K2CdSiSe4 in I-42m, #121 | DFT-r2SCAN | effective mass of electrons: 0.24 mₑ
Rb2NaTa3O9 in P-3m1, #164 | DFT-r2SCAN | volume per atom: 12.8 Å³ per atom
ScZn2Sb in I4/mmm, #139, in the unit cell of ScAu2Sb | DFT-r2SCAN | density of states N(E) averaged over approximately EF ± 0.2 eV: 0.638 states/eV per atom | average vF: 5.952 10⁵ m/s | direction-averaged Drude plasma frequency: 6.257 eV | ħω_p,ab: 5.868 eV | bare c-axis plasma frequency ωp,c: 6.970 eV | ρ × λ (directional average): 9.239 10⁻¹⁶ Ω m²
Hf2PtS6 in P-3m1, #164, uniaxially strained by -2% along [11-20] | HSE06+D3 (remark: without LO-TO splitting) | highest-frequency Γ mode without LO–TO splitting: 354 1/cm
CdZnS2 in P-4m2, #115, uniaxially strained by +1.6% along [001] | MS1 | volume per atom: 22.7 Å³ per atom
L10 PdCu | PET-OMAD-S (machine-learned potential) | volume per atom: 13.0 Å³ per atom; vs experiment: PdCu (Pm-3m): volume = 13.34 Å³/atom (diffraction)
NaBe4Sb3 in R-3m, #166 | r2SCAN+rVV10 (remark: doubtful: it includes the strain energy of another functional's geometry) | enthalpy of formation: 0.07 eV/atom
K4ZnSb2 in R-3m, #166, (10-10) plane strained biaxially by +2%, remaining dimensions unchanged | DFT-PBEsol (remark: without LO-TO splitting) | highest-frequency Γ mode without LO–TO splitting: 273 1/cm
Ta4Mo in R-3m, #166, uniaxially strained by +2.25% along [11-20] | SevenNet-l3i5 (machine-learned potential) | elastic strain energy: 1.971 meV atom⁻¹ | axial stress under uniaxial loading (tensile positive): 1.557 GPa
CdZn3SeTeS2 in Pmm2, #25 | PET-OMat-S (machine-learned potential) | min. optical phonon freq. at Γ (imag. as negative): 47.47 1/cm
Ba2Bi2O2Te2S in C2/m, #12 | DFT-PBEsol | volume per atom: 27.4 Å³ per atom
NaBaSF in P4/nmm, #129 | HLE16 | orientationally averaged electronic relative permittivity εr,∞: 3.043 | n_avg (long-wavelength limit, mean over directions): 1.744 | birefringence n∥ − n⊥ relative to the optic axis: -0.086
FeTaTeSe2 in Pm | r2SCAN+D3(BJ) (remark: not the ground state) | average bond length from Te to its 3 closest atoms: 2.776 angstrom | average bond length from Se to its 3 closest atoms: 2.519 angstrom
Mg3HfZr2N6 in C2/m | MACE-MPA-0 (machine-learned potential) | volume per atom: 11.5 Å³ per atom
CaHgBr2 in R-3m, #166 | DFT-PBEsol | enthalpy of formation: -1.55 eV/atom
Co3Ni5 in P2/m, #10 | optB88-vdW (remark: doubtful: it includes the strain energy of another functional's geometry) | enthalpy of formation: 0.00 eV/atom